Computed values

| Compound | Symmetry | Case | Theory | Remark | Result | expt. |
|---|---|---|---|---|---|---|
| In2NSb | P3m1 | - | DFT (PBEsol) | - | density of states within about 0.2 eV of the Fermi level 0.408 states/eV per atom; mean Fermi velocity 4.452 10⁵ m/s | - |
| L1₁-ordered PtCu | - | - | DFT (PBE) | doubtful | density of states within about 0.2 eV of the Fermi level 0.464 states/eV per atom | - |
| intermetallic IrCo2Pt | C2/m | under biaxial strain of -1% in the (001) plane | PET-OMat-S (machine-learned potential) | - | energy relative to the unstrained cell 3.020 meV/atom; mean in-plane stress, positive in tension -3.662 GPa | - |
| MnN | P63/mmc | - | DFT (PBE) | not the ground state | calculated band gap 0.00 eV | - |
| ordered W0.5Mo0.5S1.5Se0.5 | Cm | - | PBE+D3(BJ) | - | formation energy -0.88 eV per atom | - |
| rhombohedral LaAlO3 | R-3c | under biaxial strain of +1% in the (11-20) plane | DFT-LDA | - | lattice constant a 5.339 Å; lattice constant c 13.08 Å; density 6.661 g/cm³; mean distance to the nearest neighbour 2.009 Å; shortest distance from Al to its first shell of neighbours 1.887 Å; longest distance from Al to its first shell of neighbours 1.894 Å | unstrained LaAlO3 (perovskite, R-3c): a = 3.791 Å (298 K, pseudocubic), density 6.532 g/cm³ (from unit-cell volume) |
| ordered W0.5Mo0.5Se2 | - | 2D sheet, biaxial strain ε∥ = +3% | DFT (r2SCAN) | - | ionization energy 5.49 eV | - |
| ordered Mg0.5Zn0.5O | P-3m1 | uniaxially strained by +2.4% along [11-20] | PET-MAD-S 1.6 (machine-learned potential) | - | volume 9.6 Å³ per atom | - |
| Ti2Si3C5 | R3m | - | DFT (r2SCAN) | - | calculated smallest direct gap 1.682 eV | - |
| scandium yttrium nitride (Sc5YN6) | C2/m | - | DFT (r2SCAN) | - | calculated band gap 0.36 eV | - |
| cadmium beryllium telluride (Cd5Be3Te8) | Cm | - | PET-OMAD-S (machine-learned potential) | - | lowest optical phonon at the zone centre (negative if imaginary) 22.20 cm⁻¹ | - |
| 4H-SiC | P63mc | +2% biaxial strain in the (11-20) plane, other dimensions held | PBE0@PBE | - | calculated smallest direct gap 4.899 eV | unstrained SiC (3C, F-43m): smallest direct gap 6.0 eV (298 K) |
| niobium telluride (NbTe2) | - | 2D sheet | DFT (PBE) | - | mean distance to the nearest neighbour 2.817 Å; height between the outermost atoms 3.687 Å; lattice constant a 3.690 Å; mean distance from the Te site to its 3 nearest neighbours 2.817 Å | - |
| ordered Ge2.5Si0.5N4 | I-4 | under biaxial strain of -1% in the (001) plane | DFT (r2SCAN) | doubtful | hole mass (harmonic mean over directions) 1.437 m_e | - |
| Sr2CaWO6 | Fm-3m | at 6 GPa | HSE06@PBE | - | calculated smallest direct gap 4.798 eV | Sr2CaWO6 (P21/c) at ambient pressure: band gap 3.6 eV (powder, diffuse reflectance) |
| CdIn2GeO6 | P-6m2 | at 4 GPa | DFT (PBE) | - | volume 13.2 Å³ per atom | - |